Computed values

trigonal InNaO8W2 [P-3m1] by r²SCAN -> volume 15.9 Å³ per atom [experimental value: InNaO8W2 (P2/c): volume = 12.27 Å³/atom (diffraction)]
cubic InMgNiPd [F-43m] by LAK -> volume 16.4 Å³ per atom
monoclinic C4Mo2TaW [P2/m] by GGA-PBEsol -> formation energy -0.08 eV per atom
rhombohedral HIrS2 [R3m] by TPSS -> volume 17.1 Å³ per atom
rhombohedral O2ScY [R-3m] by PBEsol+U -> calculated band gap 0.00 eV
rhombohedral Hg2Pb3S3Te2 [R3m] by MACE-MPA-0 (machine-learned potential) (remark: without LO-TO splitting) -> highest zone-center phonon frequency 216 cm⁻¹
rhombohedral Al3Ga4NP6 [R3m] by HISS -> calculated band gap 1.68 eV
PdFeOTe [P4/nmm] by HSE -> density of states within about 0.2 eV of the Fermi level 0.336 states/eV per atom, spin polarisation near the Fermi level -3.23 %, largest spin moment on one atom 3.727 μB
trigonal S3SeVW [P3m1], on the lattice of TaWS3Se by HSE06+D3(BJ) -> net magnetic moment 0.17 μB per atom
rhombohedral Cd2O6SbY [R3], +2.25% shear strain between [0001] and [11-20] by r²SCAN (remark: without LO-TO splitting) -> highest zone-center phonon frequency 712 cm⁻¹
YHf2NbO8 [I-4] by GGA-PBEsol (remark: doubtful: the cell is unstable against strain in DFT) -> elastic constant C11 336.1 GPa, elastic constant C12 110.8 GPa, elastic constant C13 91.46 GPa, elastic constant C33 290.2 GPa, elastic constant C44 30.51 GPa
tetragonal CuO [P42/mmc], -1.2% uniaxial strain along [001] by PET-MAD-S 1.6 (machine-learned potential) -> energy relative to the unstrained cell 1.291 meV/atom, uniaxial stress, positive in tension -3.236 GPa
trigonal AsIn4P2Sb [P3m1] by DFT-LDA -> bulk modulus 60 GPa
half-Heusler CoSbTi, +0.75% biaxial strain in the (001) plane by GGA-PBEsol -> volume 16.6 Å³ per atom
Ti2N [P-3m1], +3.6% shear strain between [11-20] and [1-100] by GGA-PBEsol -> density of states within about 0.2 eV of the Fermi level 1.057 states/eV per atom, mean Fermi velocity 2.135 10⁵ m/s, energy relative to the unstrained cell 7.175 meV/atom, shear stress 5.479 GPa
hexagonal LiPSr [P63/mmc] by r²SCAN -> volume 22.2 Å³ per atom
rhombohedral AgAl4ScSe8 [R3m] by HSE -> formation energy -1.03 eV per atom
orthorhombic BrCs2I3Pb [Immm], +1.6% biaxial strain in the (001) plane, other dimensions held by r²SCAN -> energy relative to the unstrained cell 2.786 meV/atom, mean in-plane stress, positive in tension 0.515 GPa
SnZrF6 [R-3] by r2SCAN+D3(BJ) -> volume 21.4 Å³ per atom [experimental value: SnZrF6 (P2/c): volume = 13.83 Å³/atom (295 K, diffraction)]
orthorhombic AlGa3P2Sb2 [Cmm2], +4.5% uniaxial strain along [001] by WC (remark: doubtful: the gap is so narrow that the bands may be crossed or inverted) -> calculated smallest direct gap 0.069 eV
Mo6GaSi [Pm-3] by PET-MAD-S 1.6 (machine-learned potential) -> formation energy -0.25 eV per atom
Cs3Ag3P2 [R-3m] by r²SCAN (remark: without LO-TO splitting) -> highest zone-center phonon frequency 299 cm⁻¹
tetragonal MgRhZr2 [P4mm], at 1.5 GPa by r²SCAN -> density of states within about 0.2 eV of the Fermi level 0.456 states/eV per atom, mean Fermi velocity 4.258 10⁵ m/s
tetragonal F6Fr3Sc [I4/m], on the lattice of Fr3LuF6 by r²SCAN (remark: without LO-TO splitting) -> highest zone-center phonon frequency 473 cm⁻¹
K2MnF2Cl4 [I4/mmm] by PBEsol+DMFT -> largest lasting moment of a d shell in the paramagnet 3.144 μB, largest instantaneous moment of a d shell 3.336 μB
NaCdP [P63/mmc] by r²SCAN -> calculated band gap 0.80 eV
trigonal Ga2HfLaPd2 [P-3m1] by GGA-PBEsol -> formation energy -0.78 eV per atom
rhombohedral CaLa2O6Sn [R3] by r²SCAN -> lowest optical phonon at the zone centre (negative if imaginary) 80.53 cm⁻¹, mean electronic relative permittivity 4.139, long-wavelength refractive index (mean over directions) 2.034, birefringence (extraordinary less ordinary index) -0.077
B2 CoSi, -2.25% biaxial strain in the (001) plane by MVS -> net magnetic moment 0.34 μB per atom
monoclinic Cd3MgS3Se [Cm] by r²SCAN -> calculated band gap 1.80 eV
27R-SiC [R3m], -1% uniaxial strain along [0001] by Tersoff (force field) -> volume 10.3 Å³ per atom [experimental value: unstrained SiC (27-layer polytype, R3m): volume = 10.34 Å³/atom (diffraction)]
tetragonal GeYZn2 [P4/mmm] by GGA-PBEsol -> density of states within about 0.2 eV of the Fermi level 0.287 states/eV per atom, mean Fermi velocity 8.882 10⁵ m/s, shear modulus (Hill average) 53.67 GPa, Young's modulus (Hill average) 131.8 GPa, elastic constant C11 151.8 GPa, elastic constant C12 65.90 GPa